Simulation summary

alpha-Bi2Te3; optB88-vdW; volume: 36.0 Å³ per atom [measured: volume = 33.95 Å³/atom (diffraction)]
Mg4Na3RbF12 (Cmcm); r2SCAN; electronic permittivity: 1.96; lowest optical vibration: 55 cm⁻¹; highest vibration at Γ, with the longitudinal shift: 591 cm⁻¹; frequency of Na in step with its own copies: 162 cm⁻¹
WThB2 (Pnma); r2SCAN; spin polarisation of the current, negative for the minority spin: 0.0 %; lowest plasma frequency of any direction: 1.54 eV; highest plasma frequency of any direction: 2.00 eV; resistivity times mean free path: 40.2 10⁻¹⁶ Ω m²; resistivity times mean free path, along the best axis: 33.0 10⁻¹⁶ Ω m²; resistivity times mean free path, along the worst axis: 49.3 10⁻¹⁶ Ω m²
NbZr2H2 (I4/mmm); anisotropic Eliashberg theory in PBEsol; superconducting temperature by anisotropic Eliashberg theory: 6.7 K
Al6YSiP8 (P3m1); r2SCAN; formation energy: -0.71 eV per atom
BaIrIn2 (Cmcm); r2SCAN; calculated band gap: 0.00 eV
Nb2AcYO8 (I-4); r2SCAN+rVV10; density: 6.39 g/cm³; cohesive energy: 7.17 eV/atom
zircon-type CeSiO4; DD-r2SCANH with spin-orbit coupling; calculated band gap: 3.60 eV